L10 PtFe (P4/mmm) by MS2 → ΔE_f -0.27 eV/atom [lab value: formation enthalpy -45.9 kJ/mol (give or take 0.02)]
CdPbHg2Se4 (P3m1), (2,2) superlattice by GGA-PBEsol → ΔE_f -0.29 eV/atom
La2Y2SbBi3 (P4/mmm), (1,1) superlattice by rVV10 (remark: doubtful: it includes the strain energy of another functional's geometry) → ΔE_f -0.99 eV/atom
CaPbSn2F4I4 (P4mm), (1,1) superlattice by rev-vdW-DF2 → ΔE_f -1.98 eV/atom
Ta2Nb2CN2 (I-4m2), (1,1) superlattice by PET-OMat-S (machine-learned potential) → ΔE_f -0.83 eV/atom
GaBiSb2Se6 (P1), (2,2) superlattice by GGA-PBE → ΔE_f -0.29 eV/atom
Ga2AlInSb4 (Pmm2), 3 + 3 superlattice by SevenNet-0 (machine-learned potential) → ΔE_f -0.14 eV/atom
Zn3Cd3S2Se2Te2 (Pc), 2 + 2 superlattice by revPBE (remark: doubtful: it includes the strain energy of another functional's geometry) → ΔE_f -0.58 eV/atom
HfMoCN (P3m1), 3 + 3 superlattice by optB88-vdW (remark: doubtful: it includes the strain energy of another functional's geometry) → ΔE_f -0.71 eV/atom
CaZrIr4 (Pmma), (2,2) superlattice by GGA-PBEsol → ΔE_f -0.57 eV/atom
PtSSe, freestanding sheet by PBE+D3(BJ) → ΔE_f -0.25 eV/atom
HfZrCN (P3m1), (1,1) superlattice by MACE-MPA-0 (machine-learned potential) → ΔE_f -1.29 eV/atom
As2SSeI2 (Pmn21) by PBE+D3(BJ) → ΔE_f -0.34 eV/atom
Li6O2BrCl (P4/mmm), (1,1) superlattice by GGA-PBEsol → ΔE_f -1.82 eV/atom
ordered Sn0.25Ge0.75Te (Cm) by PET-OMat-S (machine-learned potential) → ΔE_f -0.15 eV/atom
PdAuSn8 (C222) by r²SCAN → ΔE_f -0.06 eV/atom
Hf2Co4SiGe (P4/mmm), (1,1) superlattice by DFT-LDA → ΔE_f -0.44 eV/atom
BaSrNbTiO6 (P4mm), (1,1) superlattice by GGA-PBE (remark: doubtful: it includes the strain energy of another functional's geometry) → ΔE_f -2.98 eV/atom
In2Ga2SSe3 (P3m1) by PET-OMat-S+D3(BJ) (machine-learned potential) → ΔE_f -0.52 eV/atom
TaNbCN (P3m1), (2,2) superlattice by r²SCAN (remark: doubtful: it includes the strain energy of another functional's geometry) → ΔE_f -0.96 eV/atom
PdBrCl (P2/c), (2,2) superlattice by DFT-LDA (remark: doubtful: it includes the strain energy of another functional's geometry) → ΔE_f -0.57 eV/atom
ordered W0.5Mo0.5S2 (P-6m2) by PET-OMat-S+D3(BJ) (machine-learned potential) → ΔE_f -0.98 eV/atom
TaS2, freestanding sheet by rev-vdW-DF2 (remark: doubtful: it includes the strain energy of another functional's geometry) → ΔE_f -1.15 eV/atom
ordered Hf0.5Ti0.5C (P4/mmm) by GGA-PBEsol → ΔE_f -0.91 eV/atom
Sr2Pd4As2SbP (P4mm), (2,2) superlattice by GGA-PBE → ΔE_f -0.76 eV/atom
Be2YNbGe2 (P-3m1) by PET-OMAD-S (machine-learned potential) → ΔE_f -0.54 eV/atom
La4SbBi3 (Pm-3m) by rVV10 (remark: doubtful: it includes the strain energy of another functional's geometry) → ΔE_f -1.09 eV/atom
Fe2NiPtB4 (Pm), (1,1) superlattice by PET-OMat-S (machine-learned potential) → ΔE_f -0.18 eV/atom
Sb3AlAs4 (Pmm2) by MACE-MPA-0 (machine-learned potential) → ΔE_f -0.03 eV/atom
Y2Nb2N4SeS (P-6m2), (1,1) superlattice by GGA-PBEsol → ΔE_f -1.45 eV/atom
MoWGe2Si2 (C2/m), 2 + 2 superlattice by GGA-PBE (remark: doubtful: it includes the strain energy of another functional's geometry) → ΔE_f -0.17 eV/atom
Mg2AuAgZnCd (P3m1), 2 + 2 superlattice by MACE-MPA-0 (machine-learned potential) → ΔE_f -0.22 eV/atom